crystal & space group & system & method & remark & result & measured \\
\hline
Co10GeB3 & Fm-3m & dilute Li solute & r2SCAN meta-GGA & - & heat of solution of Li 0.11 eV; heat of solution of Li at saturation 0.58 eV; change of volume by one atom of Li 2.0 Å³ & - \\
(210)-oriented Cs$_{2}$GeTe$_{4}$ surface & No. 62 & - & r²SCAN+rVV10 & perhaps lowered by a distortion & surface energy 0.35 J/m2 & - \\
La$_{3}$SiCl$_{3}$ & No. 214 & - & r²SCAN+rVV10 & - & energy of formation -1.99 eV/atom & - \\
(11$\bar{2}$0)-oriented Ir$_{3}$Si$_{2}$ surface & No. 164 & - & r2SCAN meta-GGA & - & work function 5.11 eV & - \\
RuInBa$_{2}$O$_{6}$ & No. 164 & - & a search for hops corrected in HSE06 (with a learned potential, which alone relaxed some or all structures) & here with no correction for the supercell's size & migration barrier for O by vacancies along the easiest path, by HSE06 1.38 eV & - \\
(131)-oriented C54 TiGe$_{2}$ surface & No. 70 & - & r2SCAN meta-GGA & - & adsorption energy of whole N2 in r2SCAN -0.73 eV & - \\
rhombohedral Bi2Te3 & R-3m & - & r²SCAN+D4 & - & volume 35.4 Å³/atom & volume = 33.95 Å³/atom (diffraction) \\
Cu$_{6}$La$_{5}$ & No. 65 & - & r2SCAN meta-GGA & - & shear modulus 11 GPa; Young's modulus 31 GPa & - \\
Cd$_{2}$Te$_{3}$O$_{9}$ & No. 14 & - & r²SCAN+rVV10 & - & density 6.62 g/cm³; energy above competing phases 0 meV/atom; cohesive energy 3.81 eV/atom & - \\
CoTl$_{2}$F$_{4}$ & No. 139 & - & r2SCAN meta-GGA & - & calculated least direct gap 1.80 eV & - \\
(001)-oriented AgAsO$_{2}$ surface & No. 5 & - & r2SCAN meta-GGA & - & surface energy 0.35 J/m2 & - \\
SnCdCu$_{2}$Se$_{3}$S & No. 8 & - & r²SCAN+rVV10 & - & density 5.58 g/cm³; energy above competing phases 15 meV/atom; cohesive energy 3.47 eV/atom & - \\
TlBrF & No. 127 & - & HSE06+D3 & - & volume 26.7 Å³/atom & - \\
MoV$_{8}$Y$_{7}$O$_{32}$ & No. 5 & - & r²SCANh & the magnetic order is undecided & net moment 0.02 μB/atom & - \\
(01$\bar{1}$8)-oriented Sn$_{2}$CdAs$_{2}$ surface & No. 166 & - & r²SCAN+rVV10 & - & work function 4.33 eV & - \\
Al$_{2}$Ba$_{3}$P$_{4}$ & No. 62 & - & r²SCAN+rVV10 & - & volume 27.0 Å³/atom & - \\
Ba3RuO6 & P21/c & - & r2SCAN meta-GGA & - & calculated band gap 0.14 eV & - \\
Cd2TiO4 & Pbam & - & DD-RSH-CAM with spin-orbit coupling & - & calculated band gap 3.81 eV & - \\
(110)-oriented AuSb surface & No. 225 & - & r²SCAN+rVV10 & - & surface energy 0.85 J/m2 & - \\
(212)-oriented Al$_{2}$ZnZr surface & No. 123 & - & r²SCAN+rVV10 & - & work function 4.18 eV & - \\
TaGe & Cmcm & (112) surface & r2SCAN meta-GGA & - & work function 4.53 eV & - \\
In$_{16}$BeGe$_{7}$Te$_{32}$ & No. 82 & - & DFT (PBEsol) & - & density 5.52 g/cm³; energy above competing phases 81 meV/atom & - \\
Ga$_{3}$RhY$_{2}$ & No. 8 & - & r²SCAN+rVV10 & - & energy of formation -0.84 eV/atom & - \\
Li2CdGeS4 & Pmn21 & - & HSE06 hybrid DFT & - & calculated band gap 3.51 eV & band gap = 3.1 eV \\
Cu$_{9}$SrSi$_{4}$ & No. 140 & - & r2SCAN meta-GGA & - & density 6.80 g/cm³; energy above competing phases -59 meV/atom; cohesive energy 4.21 eV/atom; states at Fermi level 0.16 per eV per atom & - \\
Hf$_{7}$CrO$_{16}$ & No. 1 & - & MS2 & - & volume 11.1 Å³/atom & - \\
Fe$_{2}$ThSiC & No. 63 & - & r²SCAN+rVV10 & - & bulk modulus 148 GPa & - \\
ErPtGa & Pnma & - & r2SCAN meta-GGA & - & shear modulus 35 GPa; Young's modulus 95 GPa & - \\
Hf$_{2}$Te$_{3}$ & No. 148 & fluorine interstitial defect (F$_\text{i}$) & r2SCAN meta-GGA & - & binding energy of one added F atom 2.97 eV; volume that one added F atom takes up 18.5 Å³; change of the cell's net moment with one F atom added 0.00 μB & - \\
InLa$_{2}$Te & No. 166 & - & r²SCAN+rVV10 & - & volume 34.5 Å³/atom & - \\
B1 ZnO & - & - & r²SCAN+rVV10 & - & net moment 0.00 μB/atom & ZnO (P63mc): saturation moment per atom = 0.0045 μB (298 K, defect-induced, 480 nm sputtered oxygen-tuned film; thicker films diamagnetic, SQUID magnetometry) \\
(112)-oriented D022 Al$_{3}$Nb surface & - & - & r2SCAN meta-GGA & - & surface energy 1.82 J/m2 & - \\